First-principles data

## fluorite-type SrCl2 (space group Fm-3m)
r²SCAN results
lattice constant a: 6.993 Å
density: 3.078 g/cm³
mean distance to the nearest neighbour: 3.028 Å
mean distance from Cl to its 4 nearest neighbours: 3.028 Å
experimental value: a = 7 Å (cubic), density 3.094 g/cm³

## C$_5$NbSi$_3$Ta (space group P3m1)
r²SCAN results
lattice constant a: 3.186 Å
lattice constant c: 13.57 Å
density: 5.824 g/cm³
mean distance to the nearest neighbour: 1.940 Å
shortest distance from Ta to its first shell of neighbours: 2.025 Å
longest distance from Ta to its first shell of neighbours: 2.148 Å

## cooperite (PtS), -0.8% biaxial strain in the (110) plane
HSE06 results
lattice constant a: 3.517 Å
lattice constant c: 6.010 Å
density: 10.15 g/cm³
mean distance to the nearest neighbour: 2.313 Å
shortest distance from Pt to its first shell of neighbours: 2.313 Å
longest distance from Pt to its first shell of neighbours: 2.313 Å
experimental value: unstrained PtS (P42/mmc): density 10.25 g/cm³; unstrained PtS (cooperite, P42/mmc): a = 3.47, c = 6.1 Å

## intermetallic LaPt$_2$Ag$_3$ (space group P6/mmm)
r²SCAN results
lattice constant a: 5.454 Å
lattice constant c: 4.637 Å
density: 11.85 g/cm³
mean distance to the nearest neighbour: 2.822 Å

## double perovskite Ba$_2$INaO$_6$
HSE06 results
lattice constant a: 8.348 Å
density: 5.944 g/cm³
mean distance to the nearest neighbour: 2.132 Å
experimental value: a = 8.338 Å (293 K, powder X-ray diffraction)

## ZnTe (space group P42/mnm)
r²SCAN results
lattice constant a: 7.443 Å
lattice constant c: 4.344 Å
density: 5.326 g/cm³
mean distance to the nearest neighbour: 2.626 Å
mean distance from Zn to its 4 nearest neighbours: 2.653 Å
experimental value: ZnTe (cubic, F-43m): density 5.636 g/cm³ (single crystal, 298 K)

## scandium zinc aluminum oxide (ScZnAlO$_4$) (space group R3m), -1.2% uniaxial strain along [0001]
r²SCAN results
lattice constant a: 3.234 Å
lattice constant c: 25.01 Å
density: 4.428 g/cm³
mean distance to the nearest neighbour: 1.919 Å
shortest distance from O to its first shell of neighbours: 1.849 Å
longest distance from O to its first shell of neighbours: 2.133 Å

## radium strontium calcium bromide (Ra$_2$SrCaBr$_8$) (space group C2/m), +3% uniaxial strain along [010]
r²SCAN results
lattice constant a: 17.37 Å
lattice constant b: 5.582 Å
lattice constant c: 9.218 Å
density: 4.587 g/cm³
mean distance to the nearest neighbour: 3.144 Å
shortest distance from Sr to its first shell of neighbours: 3.115 Å

## Be$_2$P$_4$SiSn (space group I$\bar{4}$), +1% biaxial strain in the (001) plane
r²SCAN results
lattice constant a: 5.315 Å
lattice constant c: 10.46 Å
density: 3.245 g/cm³
mean distance to the nearest neighbour: 2.239 Å
shortest distance from P to its first shell of neighbours: 2.182 Å
longest distance from P to its first shell of neighbours: 2.496 Å

## yttrium aluminum gallium oxide (Y$_4$Al$_3$GaO$_{12}$) (space group P$\bar{1}$)
HSE06 results
lattice constant a: 5.187 Å
lattice constant b: 5.384 Å
lattice constant c: 7.407 Å
density: 5.606 g/cm³
mean distance to the nearest neighbour: 1.973 Å

## ordered AlP$_{0.5}$Sb$_{0.5}$ (space group R3m), at 3 GPa
r²SCAN results
lattice constant a: 4.060 Å
lattice constant c: 40.02 Å
density: 3.605 g/cm³
mean distance to the nearest neighbour: 2.438 Å
shortest distance from P to its first shell of neighbours: 2.343 Å
longest distance from P to its first shell of neighbours: 2.438 Å

## Al$_3$AsInSb$_3$ (space group Amm2)
r²SCAN results
lattice constant a: 4.360 Å
lattice constant b: 8.682 Å
lattice constant c: 12.30 Å
density: 4.536 g/cm³
mean distance to the nearest neighbour: 2.591 Å